[DFT (r2SCAN)] trirutile cobalt tantalate, (100) facet: surface energy = 1.26 J m⁻²
[DFT (r2SCAN)] GaMn5 (space group Cmmm, No. 65), (131) facet (remark: on (131), next to Mn): r2SCAN H2O(g) dissociative chemisorption barrier = 0.38 eV, DFT-r2SCAN reaction barrier for H2O dissociation from the adsorbed molecular precursor = 0.85 eV, DFT-r2SCAN transition-state energy for bond cleavage in H2O = 0.379 eV, r2SCAN energy of H2O fragments coadsorbed on neighboring sites = -1.96 eV
[DFT (r2SCAN)] AlIr3Lu2 (space group P63/mmc, No. 194): average vacancy-set energy = 2.17 eV
[DFT (r2SCAN)] CaAgGe (space group C2/m): magnetic moment = 0.00 μ_B/atom
[r²SCAN+rVV10] cadmium indium selenide (space group I-42m, No. 121): G = 16 GPa, Young's modulus E = 42 GPa
[r²SCAN+rVV10] GaSr2 (space group C2/m, No. 12), (001) facet: workfunction = 2.50 eV
[r²SCAN+rVV10] Cd3SSe2 (space group Cc, No. 9), Co interstitial (remark: sensitive to the k-mesh, may include the filling of a band): single-atom cobalt binding energy in the host = -2.43 eV
[r²SCAN+rVV10] CeIn4Pd (space group Cmcm, No. 63) (remark: the magnetic order is undecided): magnetic moment = 0.00 μ_B/atom
[r²SCANh] Ca7CdNb16O32 (space group Cm, No. 8): formation energy = -2.86 eV atom⁻¹
[r²SCAN+rVV10] CdGdRbSe3 (space group Cmcm, No. 63): calculated E_g = 2.31 eV
[DFT (r2SCAN)] CoZr3 (space group Cmcm, No. 63): V/N = 19.9 Å3/atom [experimental value: volume = 19.83 Å³/atom (diffraction)]
[DFT (r2SCAN)] L12 Ni3Pt (space group Pm-3m, No. 221): mass per unit volume = 12.96 g/cm³, ΔE vs. competing phases = -10 meV atom⁻¹, crystal binding energy relative to isolated atoms = 5.00 eV atom⁻¹, Fermi-level density of states = 1.29 per eV per atom
[DFT (r2SCAN)] Cu2SnTh2 (space group Cmmm, No. 65): formation energy = -0.39 eV atom⁻¹
[r²SCAN+U] O6PdV2 (space group P-1, No. 2): V/N = 11.6 Å3/atom
[DFT (r2SCAN)] ferric vanadate-II: G = 56 GPa, Young's modulus E = 141 GPa
[band alignment in G0W0 (on r²SCAN's bands)] MoO6Sr3 (space group R-3, No. 148), (21-34) facet (remark: about 0.5 eV less on a face of like energy): G0W0 ionization potential of the most stable surface = 6.07 eV, EA (G0W0) = 1.59 eV
[r²SCAN+rVV10] aluminum antimonate (space group Cmmm, No. 65): V/N = 10.2 Å3/atom
[DFT (r2SCAN)] IrMo2Ti8 (space group C2/m, No. 12): magnetic moment = 0.00 μ_B/atom
[DFT (r2SCAN)] F32Hg7Rb16Sr (space group P4/mmm, No. 123), (210) facet (remark: perhaps lowered by a distortion): surface energy = 0.27 J m⁻²
[DFT (r2SCAN)] CaPdHg5 (space group P4/mmm), (100) surface (remark: on (100), S next to Ca, H to Pd): DFT-r2SCAN reaction barrier for H2S dissociation from the adsorbed molecular precursor = 0.19 eV, r2SCAN energy of H2S fragments coadsorbed on neighboring sites = -0.70 eV, DFT-r2SCAN transition-state energy for bond cleavage in H2S = -0.296 eV
[hybrid DFT (HSE06)] barite-type potassium chlorate(VII): calculated E_g = 8.15 eV [experimental value: band gap = 6.0 eV (approximate value)]
[DFT (r2SCAN)] Ti3W13 (space group Pm-3m), (321) surface: surface energy = 3.55 J m⁻²
[r²SCAN, for its lowest face] rocksalt niobium monocarbide: specific surface energy = 1.54 J m⁻², electron work function = 3.65 eV [experimental value: work function = 4.02 eV (298 K)]
[py-sc-fermi, on r²SCAN's energies with HSE06's band edges] Pb5Zr3Ti2O15 (space group Cm): Fermi level position above the valence band edge at 300 K = 0.99 eV, log₁₀(p/cm⁻³) at 300 K = 2.9, log10 of the dissolved acceptor concentration in cm⁻³ = 19.1
[HSE06 with spin-orbit coupling where it matters, over all directions] Al2Ga4O9 (space group P-3c1, No. 165): electron effective mass m* = 0.32 m_e
[HSE06+D3] AgCdCuGeSe4 (space group I-4, No. 82): V/N = 23.8 Å3/atom
[DFT (r2SCAN)] Ti2MoGe6 (space group C222): formation energy = -0.30 eV atom⁻¹
[DFT (r2SCAN)] AsHLaNi (space group P4/nmm, No. 129): incompressibility = 86 GPa
[the study of a defect (r²SCAN, against HSE06's band edges)] beta-aluminium fluoride, Ag interstitial: defect formation energy at mid-gap under the most favorable growth conditions = 1.12 eV, interstitial formation energy at mid-gap (elemental reference) = 1.12 eV
[r²SCAN+rVV10, harmonic] Ag2CdSnTe4 (space group I-4): lowest Γ-point optical phonon frequency (r2SCAN, negative if imaginary) = 23 cm^-1, highest zone-centre mode frequency from r²SCAN, neglecting LO–TO splitting = 180 cm^-1, r2SCAN minimum phonon frequency ω_min over cell-doubling modes (< 0 if imaginary) = 22 cm^-1, largest imaginary phonon frequency (r2SCAN, given as negative, 0 if none) = 0 cm^-1, max. phonon freq. (r2SCAN) = 187 cm^-1, mean vibrational frequency from the r²SCAN functional = 101 cm^-1
[r²SCAN+rVV10] CuSiSbTe (space group R3m), (0001) surface: surface energy = 0.46 J m⁻²
[DFT (r2SCAN)] Al5Co2 (space group P63/mmc, No. 194): formation energy = -0.41 eV atom⁻¹ [experimental value: formation enthalpy = -70 kcal/mol (hexagonal)]